Computed values

compound	symmetry	system	method	remark	result	measured
chalcopyrite CuGaTe2	I-42d	-	DFT (PBEsol)	-	average volume per atom 27 Å3/atom	-
double perovskite Cs2NaFeCl6	Fm-3m	-	vdW-DF-cx	-	ΔH_f -1.7 eV per atom	-
KOH	P21/c	-	r²SCAN0	-	a-axis lattice constant 5.605 Å; lattice parameter b 3.947 Å; cell length c 7.805 Å; lattice parameter β 110.86 degrees	a = 5.947 Å (77 K, neutron powder diffraction, on the paper's own axes)
IrO2	P42/mnm	-	r²SCAN+rVV10	-	binding energy per atom relative to free atoms 5.42 eV per atom	cohesive energy 4.6736 eV per atom (tetragonal, 0 K)
YGa2	P6/mmm, no. 191	-	r²SCAN+rVV10	-	binding energy per atom relative to free atoms 4.26 eV per atom	-
columbite manganese(II) niobate	-	-	DFT (PBEsol)	-	optical permittivity ε_opt 8.18	-
yttrium gallium garnet (YGG)	-	-	rVV10	-	longitudinal sound speed 6.89 km/s; S-wave velocity V_S 3.79 km/s; θ_Debye 548 K	Debye temperature 584.5 K (garnet)
LaTi2Al20	Fd-3m, no. 227	-	HSE06+D3	-	average volume per atom 16 Å3/atom	volume 17.52 Å³/atom (298 K, diffraction)
hexagonal perovskite Ba3MgSb2O9	-	-	HSE06 hybrid DFT	-	theoretical band-gap energy 4.9 eV	-
NaIn(TeO3)2	Pbca, no. 61	-	DFT-LDA	-	ΔH_f -1.6 eV per atom	-
holmium(III) phosphate	I4_1/amd, no. 141	-	B3LYP	-	average volume per atom 12 Å3/atom	volume 11.86 Å³/atom (diffraction)
silver(I) iodate	Pca2_1, no. 29	-	optB88-vdW	-	ΔH_f -0.4 eV per atom	formation enthalpy -171.1 kJ/mol (298 K)
Cs2CdGe3Se8	P2_12_12_1, no. 19	r2SCAN+rVV10 optimized structure	r²SCANh	-	theoretical minimum direct energy gap 2.44 eV	band gap 2.49 eV (orthorhombic)
CsBiGeS4	P2_1/c, no. 14	-	r²SCAN+D4	-	a-axis lattice constant 6.580 Å; lattice parameter b 6.889 Å; cell length c 19.132 Å; lattice parameter β 111.54 degrees	-
Ni2TiIn	Fm-3m, no. 225	-	MS2	-	ΔH_f -0.3 eV per atom	formation enthalpy -114 kJ/mol (298 K, direct reaction calorimetry)
C	Fd-3m	-	PBE0	-	isotropic shear modulus 564 GPa; polycrystalline Young's modulus E 1209 GPa; Poisson's ratio (polycrystalline average) 0.0721; second-order elastic constant C11 1139 GPa; second-order elastic constant C12 137 GPa; second-order elastic constant C13 137 GPa	shear modulus 530 GPa (diamond), Young's modulus 1141 GPa (diamond), Poisson's ratio 0.07 (diamond, CVD), C11 1076 GPa (diamond, 300 K), C12 125 GPa (diamond, 300 K)
SiP2O7	Pa-3	-	AM05	-	a-axis lattice constant 7.706 Å	a = 7.46 Å (cubic high-temperature form, X-ray powder diffraction)
Tl2TeI6	P2_1/c, no. 14	-	r²SCAN+D3	-	ΔH_f -0.4 eV per atom	-
B20 PtAl	P213	-	HSEsol	-	ΔH_f -1.2 eV per atom	formation enthalpy -199.9 kJ/mol (quoted from the de Boer and Pretorius compilations)
ferroelectric LiTaO3	R3c	-	r²SCAN, corrected for spin-orbit coupling	-	ΔH_f -2.9 eV per atom	formation enthalpy -1416 kJ/mol (rhombohedral, powder, 298 K, oxide melt solution calorimetry with thermochemical cycle)
beta-HfB2O5	-	-	PBE+D3	-	theoretical band-gap energy 4.5 eV	-
bismite (bismuth trioxide)	-	-	r²SCAN+rVV10	-	ΔH_f -1.3 eV per atom	formation enthalpy -571 kJ/mol (α, 298 K)
β-ferrous selenide	P4/nmm, no. 129	-	r²SCAN+D3	-	a-axis lattice constant 3.912 Å; cell length c 5.510 Å	a = 3.78, c = 5.53 Å (B10)
K2FeGe3Se8	P2_1, no. 4	-	B3LYP	it relaxed far from the starting structure	theoretical band-gap energy 2.5 eV	band gap 1.95 eV (monoclinic)
defect chalcopyrite zinc selenogallate	I-4, no. 82	-	r²SCAN0	-	theoretical minimum direct energy gap 3.54 eV	band gap 2.2 eV (defect chalcopyrite, 298 K, approximate)
T′-neodymium copper oxide	-	-	r²SCANh	-	average volume per atom 14 Å3/atom	volume 13.45 Å³/atom (20 K, diffraction)
NdVO4	I41/amd	-	r2SCAN meta-GGA	-	highest vibrational frequency at Γ including longitudinal-transverse optical splitting 955 1/cm	-
LiSrAlF6	P-31c	-	MS2	-	second-order elastic constant C33 105 GPa; second-order elastic constant C44 45.3 GPa; second-order elastic constant C66 34.5 GPa	-
Cr3C2	Pnma	-	optB88-vdW	-	isotropic shear modulus 164 GPa; polycrystalline Young's modulus E 421 GPa; Poisson's ratio (polycrystalline average) 0.281; second-order elastic constant C11 470 GPa; second-order elastic constant C12 218 GPa; second-order elastic constant C13 240 GPa	shear modulus 182 GPa (polycrystal, ultrasonic interferometry), Young's modulus 380 GPa (orthorhombic), Poisson's ratio 0.28
beta-lithium metagallate	-	single point on the r2SCAN geometry	HSE06 hybrid DFT	-	theoretical minimum direct energy gap 5.09 eV	band gap 5.6 eV (powder, optical band gap)
pyrite-type osmium ditelluride	-	-	BLYP	-	ΔH_f 0.1 eV per atom	-
cubic gallium mononitride	-	-	r²SCAN-L	-	a-axis lattice constant 4.521 Å	a = 4.511 Å (cubic (c-GaN), 300 K)